Computed values

Within LC-ωPBE, hexagonal Al₄SiC₄ (under uniaxial strain of +0.75% in the [11-20] direction) is found to have a computed minimum direct band gap of 7.558 eV. As measured, unstrained Al4SiC4 (hexagonal wurtzite-type Al4SiC4, P63mc) has a smallest direct gap of 3.2 eV (phase modulated spectroscopic ellipsometry).